First-principles data

DFT (r2SCAN) run on K₅PtAgO₂ in P4/mmm finished: atomic volume = 29.0 Å³ per atom
DFT (r2SCAN) run on PdRuF₆ in R3̄ finished: atomic volume = 13.0 Å³ per atom
DFT (r2SCAN) run on Ti4InN2Se in Amm2 finished: atomic volume = 13.8 Å³ per atom
DFT-PBEsol run on Pd₄Te in Fdd2 finished: atomic volume = 16.0 Å³ per atom
DFT-PBEsol run on Rb₄IrO₄ in C2/m finished: atomic volume = 21.1 Å³ per atom
DFT-PBEsol run on Nb2IrCo3 in R-3m finished: atomic volume = 13.1 Å³ per atom
DFT-PBEsol run on ScCuO₂ in Cmcm finished: atomic volume = 12.5 Å³ per atom; vs experiment: ScCuO2 (P63/mmc): volume 12.74 Å³/atom (290 K, diffraction)
MACE-MPA-0 (machine-learned potential) run on ordered Hf₀.₅Ti₁.₅Cu in P4mm finished: atomic volume = 16.2 Å³ per atom
DFT (r2SCAN) run on GaBiO₄ in Cmmm finished: atomic volume = 11.8 Å³ per atom
DFT-PBEsol run on MgNi2H3 in Cmce finished: atomic volume = 7.5 Å³ per atom
DFT (r2SCAN) run on Sc₄IrCu₂In in C2/m finished: atomic volume = 18.3 Å³ per atom
DFT-PBEsol run on Zn2Hg3STe4 in Cm finished: atomic volume = 30.1 Å³ per atom
r2SCAN+rVV10 run on MnS₂O₆F₂ in P3̄ finished: atomic volume = 13.6 Å³ per atom
DFT (r2SCAN) run on Sr₂ZnPAs in Cmc2₁ finished: atomic volume = 26.3 Å³ per atom
SG4 run on Al6As5N in P31m finished: atomic volume = 20.0 Å³ per atom
DFT (r2SCAN) run on Y₇Pd₂S₂ in Imm2 finished: atomic volume = 24.8 Å³ per atom
DFT (r2SCAN) run on Pd₇Cu₅ in C2/m finished: atomic volume = 13.6 Å³ per atom
DFT (r2SCAN) run on Mg2ZnHg7S6Se4 in C2 finished: atomic volume = 26.0 Å³ per atom
DFT (r2SCAN) run on Li2In4Bi2SeS3 in C2 finished: atomic volume = 28.0 Å³ per atom
PET-OMat-S (machine-learned potential) run on Sr₂AuN in R3m finished: atomic volume = 24.8 Å³ per atom; vs experiment: Sr2AuN (Cmcm): volume 23.61 Å³/atom (diffraction)
PET-OMat-S (machine-learned potential) run on SrZnGe in P6̄m2 finished: atomic volume = 25.3 Å³ per atom
r2SCAN+D3(BJ) run on GaAl₂N₃ in C2/m finished: atomic volume = 8.5 Å³ per atom
hybrid DFT (HSE06) run on CoPtAl₂ in P2₁ finished: atomic volume = 13.7 Å³ per atom
TPSS run on YBiSb₄O₈BrCl in I4mm finished: atomic volume = 16.3 Å³ per atom
SCAN+rVV10 run on K₆AsBi in P6̄m2 finished: atomic volume = 40.3 Å³ per atom
EAM (force field) run on Ag₂CuAl₄ in Imm2 finished: atomic volume = 16.1 Å³ per atom
PET-OMat-S (machine-learned potential) run on SrNbB4 in Cmmm finished: atomic volume = 11.3 Å³ per atom
DFT-PBEsol run on Rb₆BiAsS₈ in P4̄3m finished: atomic volume = 31.3 Å³ per atom
rev-vdW-DF2 run on SiBiTe₃ in P3̄1m finished: atomic volume = 33.6 Å³ per atom
DFT (r2SCAN) run on Zr₂Co₂Sn in Cmmm finished: atomic volume = 17.4 Å³ per atom
SevenNet-0 (machine-learned potential) run on HfPd₂O₆ in P3̄1m finished: atomic volume = 11.7 Å³ per atom
DFT-PBEsol run on Ag₂AuIn₂Sb₂ in P1̄ finished: atomic volume = 23.6 Å³ per atom